First-principles data

Cu1 Pt1 Sc1 (Cmcm)
functional: HSE06
remark: doubtful: it includes the strain energy of another functional's geometry
heat of formation: -0.92 eV per atom

ZnPd2In (Fm-3m)
functional: optB88-vdW
density of electronic states g(E) within roughly 0.2 eV on either side of the Fermi level: 0.369 states/eV per atom
⟨v_F⟩: 9.886 10⁵ m/s

L12 Ni3Al
functional: r2SCAN+rVV10
calculated energy gap: 0.00 eV
lab value: band gap 0 eV (Cu3Au type, a metal, no gap)

Ag1 Al4 Co4 Ru1 (P2/m)
functional: HSE06
total magnetic moment per atom: 0.81 μB/atom

Ba1 In1 Zn1 (C2/m)
functional: PET-OMAD-S (machine-learned potential)
average volume per atom: 27.8 Å³/atom

TiV2Rh9 (P-3m1)
functional: HSE06
remark: without LO-TO splitting
highest-frequency Γ mode without LO–TO splitting: 286 cm⁻¹

S4 Se2 Ti2 Zr1 (P3m1), +1% biaxial strain in the (0001) plane
functional: r2SCAN+D3(BJ)
cell length a: 3.579 Å
unit-cell edge length c: 17.46 Å
volumetric mass density: 4.056 g/cc
mean NN distance: 2.504 Å
shortest S nearest-neighbour distance: 2.432 Å
longest S–neighbour distance in the first coordination sphere: 2.529 Å

O4 Pt1 Sr2 (Imma)
functional: LDA
remark: doubtful: it includes the strain energy of another functional's geometry
heat of formation: -2.11 eV per atom

Ba2 I1 N1 (R-3m)
functional: PBEsol
elastic stiffness coefficient c13: 26.96 GPa
elastic stiffness coefficient c33: 78.06 GPa
elastic stiffness coefficient c44: 21.23 GPa
Hill-averaged Poisson ratio: 0.306
isotropic aggregate V_P: 3.372 km/s
transverse wave speed c_T in a polycrystalline solid: 1.781 km/s

C54 TiSi2, +2.4% uniaxial strain along [001]
functional: r2SCAN
cell length a: 4.750 Å
unit-cell parameter b: 8.209 Å
unit-cell edge length c: 8.737 Å
volumetric mass density: 4.056 g/cc
mean NN distance: 2.568 Å
shortest Ti nearest-neighbour distance: 2.591 Å
lab value: TiSi2 (Fddd): a = 4.8, b = 8.268, c = 8.552 Å (diffraction, on the paper's own axes); unstrained TiSi2 (Fddd): density 4.07 g/cm³

Au2 Cs3 K1 P2 (Pm)
functional: PBEsol
transverse wave speed c_T in a polycrystalline solid: 1.103 km/s
Debye temperature from elastic constants: 116.1 K

Hf1 P2 Ta3 (I4mm)
functional: WC
density of electronic states g(E) within roughly 0.2 eV on either side of the Fermi level: 0.539 states/eV per atom

Li3Tl (Fm-3m), at 4.5 GPa
functional: SOGGA
lowest Γ-point phonon frequency excluding acoustic modes (imaginary reported as negative): 233.9 cm⁻¹

Al3 Ge1 (Pm-3m)
functional: r2SCAN
density of electronic states g(E) within roughly 0.2 eV on either side of the Fermi level: 0.417 states/eV per atom
polarization-averaged intraband plasma energy: 12.44 eV
mean ρ_0 × λ over crystal directions: 5.125 10⁻¹⁶ Ω m²

orthorhombic CuTe, +1.5% biaxial strain in the (001) plane
functional: rVV10
E_strained − E_unstrained: 2.260 meV per atom
avg. in-plane stress (+ = tension): 0.925 GPa

Al3 Bi3 Cd1 Te3 Zn2 (Cm)
functional: PBEsol
heat of formation: -0.14 eV per atom

N5 Ta1 W4 (P-6m2)
functional: r2SCAN
heat of formation: -0.38 eV per atom

SrZnGa2O5 (C2)
functional: r2SCAN
heat of formation: -2.10 eV per atom

S1 Se1 Zn2 (I-42d), -1% biaxial strain in the (110) plane
functional: HSE06
calculated minimum vertical band gap: 2.783 eV
E_strained − E_unstrained: 1.747 meV per atom
avg. in-plane stress (+ = tension): -1.310 GPa

NaLuRuH6 (F-43m)
functional: r2SCAN+D3(BJ)-ATM
lowest Γ-point phonon frequency excluding acoustic modes (imaginary reported as negative): 142.0 cm⁻¹
direction-averaged optical dielectric constant: 5.006
orientationally averaged refractive index in the long-wavelength limit: 2.237
Δn (n_e − n_o): 0.000

Au2Al (P63/mmc)
functional: LDA
calculated energy gap: 0.00 eV
lab value: Au2Al (phase not stated): band gap 0 eV (metallic, no gap)

Ga4 In1 P1 Sb4 (R3m)
functional: optB88-vdW
remark: doubtful: it includes the strain energy of another functional's geometry
heat of formation: -0.11 eV per atom

Ag2 Ba2 S4 Se1 Te1 Y2 (Amm2)
functional: HSE06
calculated energy gap: 1.88 eV

Al5 As2 P3 (Imm2)
functional: r2SCAN+D3(BJ)
remark: doubtful: it includes the strain energy of another functional's geometry
heat of formation: -0.68 eV per atom